First-principles data

Compound; Space group; System; experiment; Theory; Remark; Result
ordered InTe0.5S0.5; #46; at 2 GPa; -; PET-OMat-S (machine-learned potential); -; V/N 28 Å³/atom
Al2GaIn2P5; #160; -; -; GFN1-xTB (tight binding); without LO-TO splitting; top zone-centre optical mode 404 cm-1
IrSi8Ti4W3; #6; -; -; PET-MAD-S 1.6 (machine-learned potential); doubtful: it relaxed to a cell whose proportions differ from the given one's by over 8%; V/N 14 Å³/atom
Cu3Ni2; #139; -; -; DFT (PBEsol); -; V/N 11 Å³/atom
zirconium(IV) sulfide; #164; at 3 GPa; -; GFN1-xTB (tight binding); doubtful: it relaxed to a cell whose proportions differ from the given one's by over 8%; "single-crystal elastic constant C33 83.83 GPa; single-crystal elastic constant C44 15.32 GPa; Poisson's ratio νH in the Hill approximation 0.337"
AgGaSeTe; Cm; -; -; rev-vdW-DF2; -; formation energy per atom -0.1 eV per atom
Cs2HgCl4; P21; +0.8% biaxial strain in the (010) plane; -; DFT-LDA; -; calculated direct band gap 2.716 eV
C14 Laves phase Fe2Ti; -; -; formation enthalpy -81.6 kJ/mol (at 298 K, by solution calorimetry); SevenNet-l3i5 (machine-learned potential); -; formation energy per atom -0.3 eV per atom
NiAg; R-3m; -; -; DFT (PBEsol); -; frequency of the lowest Γ-point optical mode (negative values denote imaginary frequencies) 113.6 cm-1
Eu2Mn5Al12; R-3m; -; -; PBE+U; -; maximum local spin moment 6.700 μ_B
CuSn3; #194; -; -; WC; -; D(E) averaged from about 0.2 eV below to about 0.2 eV above EF 0.573 states/eV per atom
Ti3Si3N8; P-6; -; -; DFT (PBEsol); -; "ρ 3.342 g cm⁻³; average nearest-neighbor distance 1.789 Å; a 8.022 Å; cell length c 3.030 Å; average Ti-site bond length (4 nearest neighbors) 1.894 Å"
In2Ni; #164; -; -; MACE-MPA-0 (machine-learned potential); -; formation energy per atom 0.1 eV per atom
BaCSSi; -; two-dimensional crystal, on the lattice of PbSiCS; -; HSE06 hybrid DFT; -; calculated E_gap 0.2 eV
Mo3N4Nb; #187; +0.5% biaxial strain in the (0001) plane; -; DFT (PBE); -; "ΔE vs. the undeformed cell 0.916 meV/atom; ⟨σ∥⟩ (tension positive) 3.156 GPa"
TiNb3Ru4; Cmmm; -; -; SevenNet-l3i5 (machine-learned potential); -; frequency of the lowest Γ-point optical mode (negative values denote imaginary frequencies) -44.77 cm-1